{"compound": "GaGeY", "space_group": "P2/c, #13", "system": "(2+2) SL", "method": "r2SCAN meta-GGA", "density of states within about 0.4 eV of the Fermi level [states/eV per atom]": 0.345}
{"compound": "Ir5Ta", "space_group": "C2/m, #12", "method": "AM05+SOC", "density of states within about 0.4 eV of the Fermi level [states/eV per atom]": 0.836}
{"compound": "AuCaCoSi2", "space_group": "I-4m2, #119", "method": "DFT (PBEsol)", "magnetic moment [μB/atom]": 0.21}
{"compound": "PbPd3", "space_group": "Pm-3m, #221", "method": "DFT-LDA", "remark": "doubtful: it includes the strain energy of another functional's geometry", "formation energy [eV/atom]": -0.29, "experimental value": "formation enthalpy = -118 kJ/mol (give or take 0.032, by direct synthesis calorimetry)"}
{"compound": "AlScTe3", "space_group": "Imm2, #44", "system": "(1+1) SL", "method": "WC", "remark": "doubtful", "hole mass (harmonic mean over directions) [m_e]": 3.649}
{"compound": "As2CuNa2Ni", "space_group": "P-6m2, #187", "method": "AM05", "volume [Å³/atom]": 20.0}
{"compound": "AuPdV", "space_group": "Pmmm, #47", "system": "(1+1) SL", "method": "DFT (PBEsol)", "formation energy [eV/atom]": -0.19}
{"compound": "Ag2Al2La", "space_group": "I4/mmm, #139", "method": "PET-OMat-S (machine-learned potential)", "volume [Å³/atom]": 21.7}
{"compound": "CoFe3Pt2", "space_group": "P2/m, #10", "method": "PET-OMat-S (machine-learned potential)", "shear modulus (Hill average) [GPa]": 73.70, "Young's modulus (Hill average) [GPa]": 197.4, "highest zone-centre vibration of the computed cell [cm⁻¹]": 257.4, "Poisson's ratio (Hill average)": 0.339, "longitudinal speed of sound in a polycrystal [km/s]": 4.836, "transverse speed of sound in a polycrystal [km/s]": 2.385}
{"compound": "BaAg2Al", "space_group": "Cmcm", "method": "mBEEF", "remark": "doubtful: it includes the strain energy of another functional's geometry", "formation energy [eV/atom]": -0.30}
{"compound": "MgSe4Sr3", "space_group": "P4/mmm, #123", "method": "DFT (PBEsol)", "elastic constant C33 [GPa]": 110.1, "elastic constant C44 [GPa]": 22.30, "highest zone-centre vibration of the computed cell [cm⁻¹]": 217.4, "Poisson's ratio (Hill average)": 0.241, "longitudinal speed of sound in a polycrystal [km/s]": 4.409, "transverse speed of sound in a polycrystal [km/s]": 2.576}
{"compound": "As2Ga3In3Sb4", "space_group": "C222, #21", "system": "(1+1) SL", "method": "r2SCAN meta-GGA", "volume [Å³/atom]": 23.9}